DFT results

Ag2CdGeTe3S in Cm by HSE06 -> net moment 0.00 μB per atom
SrCu3Ge4O12 in Im-3 by r²SCAN+U -> net moment 0.15 μB per atom
In$_2$CaP$_2$ in P6$_3$/mmc, No. 194 by r²SCAN+rVV10 -> net moment 0.00 μB per atom
NbTi$_8$ in P6/mmm, No. 191 by r²SCAN+rVV10 -> net moment 0.00 μB per atom
SnPtDy in P$\bar{6}$2m, No. 189 by r2SCAN (remark: 4f moments left out) -> net moment 0.00 μB per atom
Er₃InN in No. 221 by PBEsol (remark: 4f moments left out) -> net moment 0.00 μB per atom
La2GeAs in Cmcm by r2SCAN -> net moment 0.00 μB per atom
NiAg$_2$F$_6$ in P4$_2$/mnm, No. 136 by r2SCAN -> net moment 0.00 μB per atom
KTbTe4 in P4/nbm by r2SCAN (remark: 4f moments left out) -> net moment 0.00 μB per atom
Bi$_2$SeS$_2$ in Pnma, No. 62 by HSE06+D3 -> net moment 0.00 μB per atom
Ga$_3$Sc$_4$Ge in Imm2, No. 44 by r2SCAN -> net moment 0.00 μB per atom
Cu2SnSe2S in Cc by HSE06 -> net moment 0.00 μB per atom
ordered In$_{0.5}$Al$_{0.5}$O in R$\bar{3}$m, No. 166 by HSE06 -> net moment 0.00 μB per atom
InRb$_2$Ge$_4$As$_7$ in P2$_1$/m, No. 11 by r²SCAN+rVV10 -> net moment 0.00 μB per atom
Tl$_6$TeS$_2$ in P31m, No. 157 by vdW-DF-cx -> net moment 0.00 μB per atom
RbYMnWO6 in P21 by r²SCAN+U -> net moment 0.00 μB per atom
delafossite GaCuO$_2$ by r²SCAN+rVV10 -> net moment 0.00 μB per atom
CuY$_2$Ge$_3$ in P6/mmm, No. 191 by r²SCAN+rVV10 -> net moment 0.00 μB per atom
AlEr$_5$ in C2/m, No. 12 by r²SCAN+rVV10 (remark: 4f moments left out) -> net moment 0.00 μB per atom
Si$_2$Te in P2/c, No. 13 by optB86b-vdW -> net moment 0.00 μB per atom
double perovskite MnNiLa$_2$O$_6$ in P2$_1$/c, No. 14 by r2SCAN -> net moment 0.50 μB per atom [experiment: saturation moment per atom = 0.425 μB (B-site ordered monoclinic double perovskite, ceramic, 10 K, SQUID-VSM magnetometry)]
BiCaBa in P4/nmm, No. 129 by r²SCAN+rVV10 (remark: the magnetic order is undecided) -> net moment 0.33 μB per atom
CdSm$_3$N in Pm$\bar{3}$m, No. 221 by HSE06 (remark: 4f moments left out) -> net moment 0.00 μB per atom
AuNiHf in Pnma, No. 62 by r2SCAN -> net moment 0.00 μB per atom
GaZnPr in P6$_3$/mmc, No. 194 by r2SCAN (remark: 4f moments left out) -> net moment 0.00 μB per atom
CaIn7 in Fm-3m by r²SCAN+rVV10 -> net moment 0.00 μB per atom
Mn$_2$SiO$_4$ in R$\bar{3}$, No. 148 by r2SCAN -> net moment 0.00 μB per atom
Bi$_2$Cs$_5$ in Ibam, No. 72 by r2SCAN -> net moment 0.14 μB per atom
Mn$_2$Zr in P6$_3$/mmc, No. 194 by r2SCAN -> net moment 0.00 μB per atom
Ga$_2$Sr$_3$N$_4$ in Pnna, No. 52 by r2SCAN -> net moment 0.00 μB per atom
CoTaGe in Pnma, No. 62 by PBEsol -> net moment 0.00 μB per atom
alpha-PbO2-type SnO2 in Pbcn by r²SCAN+rVV10 -> net moment 0.00 μB per atom